formula  space group  case  theory  calculated band gap [eV]  expt.
InGaN2  Cm  +1.5% uniaxial strain along [100]  HSE06@PBE  1.2  In0.5Ga0.5N (alloy, wurtzite, P63mc): band gap 1.75 eV (film, 295 K, optical absorption)